Calculated properties

Compound & Symmetry & Case & Functional & Remark & Result & measured \\
\hline
Ba2Cd2Cu4ZnHg & C222 & - & DFT-PBEsol & - & B_0 56 GPa & - \\
Sb4TeSe5 & Cm & - & DFT (LDA) & - & formation energy per atom -0.22 eV/atom & - \\
SrGaSi & Pmmm & - & rVV10 & - & density of states N(E) averaged over approximately E_F ± 0.2 eV 0.389 states/eV per atom & - \\
orthorhombic InVO4 & - & [100] axis strained uniaxially by +0.8% & DFT (r2SCAN) & without LO-TO splitting & highest Γ-point phonon frequency 943 1/cm & unstrained InVO4 (Cmcm): highest zone-centre phonon 918 cm⁻¹ (Raman) \\
MgCu5 & P6/mmm & - & hybrid DFT (HSE06) & - & formation energy per atom 0.00 eV/atom & - \\
VO2(R) & - & - & DFT (r2SCAN) & without LO-TO splitting & highest Γ-point phonon frequency 645 1/cm & VO2 (low-temperature phase, P21/c): highest zone-centre phonon 710 cm⁻¹ (infrared-active, E perpendicular to a_m, infrared spectroscopy) \\
YNi2SiP & Fmm2 & - & DFT-PBEsol & - & density of states N(E) averaged over approximately E_F ± 0.4 eV 0.488 states/eV per atom & - \\
Cu3VS3Se & R3m & - & DFT-PBEsol & - & elastic modulus C13 33.73 GPa; elastic modulus C33 76.73 GPa; elastic modulus C44 34.22 GPa; Poisson's ratio (Hill) 0.258; polycrystalline P-wave velocity 4.332 km s⁻¹; polycrystalline shear wave velocity 2.475 km s⁻¹ & - \\
TiSe2 & P42/mnm & - & hybrid DFT (HSE06) & without LO-TO splitting & highest Γ-point phonon frequency 331 1/cm & - \\
Ba2YZrO6 & C2/m & biaxial ε_∥ = -1.2%, (001) plane & DFT-PBEsol & without LO-TO splitting & highest Γ-point phonon frequency 719 1/cm & - \\
L12 Fe3Pt & Pm-3m & - & HSEsol & - & density of states N(E) averaged over approximately E_F ± 0.2 eV 0.677 states/eV per atom; spin polarization near the Fermi level -77.58 %; largest on-site spin moment 3.290 μB & ordered moment 2.7 μB (Cu3Au type, for Fe, 4.2 K, atomically ordered) \\
Sc3Ir2Ag & P4/mmm & - & LAK & - & formation energy per atom -0.88 eV/atom & - \\
VAg3Cu2 & P4/mmm & - & DFT (r2SCAN) & not the ground state; doubtful & mean atomic volume 14.6 Å3/atom & - \\
CdHg3Te4 & Amm2 & +5.4% shear strain between [001] and [100] & SG4 & without LO-TO splitting & highest Γ-point phonon frequency 146 1/cm & - \\
NbVPt2 & P4/mmm & - & hybrid DFT (HSE06) & - & min. optical phonon freq. at Γ (imag. as negative) 90.75 1/cm & - \\
LaSH & P-6m2 & - & DFT-PBEsol & - & elastic modulus C13 36.80 GPa; elastic modulus C33 168.3 GPa; elastic modulus C44 47.49 GPa; Poisson's ratio (Hill) 0.240; polycrystalline P-wave velocity 5.431 km s⁻¹; polycrystalline shear wave velocity 3.176 km s⁻¹ & - \\